YCuPdIn intermetallic (F-43m), on the lattice of YPtPdIn | PET-OMat-S (machine-learned potential) (remark: without LO-TO splitting) | ω_max(Γ): 161 cm⁻¹
tungsten palladium silicide WPdSi2 (P4/mmm) | GGA-PBEsol (remark: without LO-TO splitting) | ω_max(Γ): 346 cm⁻¹
SnMgP2O8 (C2/m) | GGA-PBEsol (remark: without LO-TO splitting) | ω_max(Γ): 1216 cm⁻¹
ZrNb3C2P2 (P3m1) | r²SCAN (remark: without LO-TO splitting) | ω_max(Γ): 588 cm⁻¹
baria (BaO) (F-43m) | r²SCAN (remark: without LO-TO splitting) | ω_max(Γ): 263 cm⁻¹ [experiment: BaO (Fm-3m): highest zone-centre phonon 146 cm⁻¹ (infrared TO mode)]
sodium silver gold selenide Na2AgAuSe2 (P-6m2) | r²SCAN (remark: without LO-TO splitting) | ω_max(Γ): 185 cm⁻¹
chalcopyrite MgSiAs2 (I-42d), +3% biaxial strain in the (001) plane | r²SCAN (remark: without LO-TO splitting) | ω_max(Γ): 390 cm⁻¹
lithium hafnium rhodium germanide LiHfRhGe (F-43m) | PET-MAD-S 1.6 (machine-learned potential) (remark: without LO-TO splitting) | ω_max(Γ): 366 cm⁻¹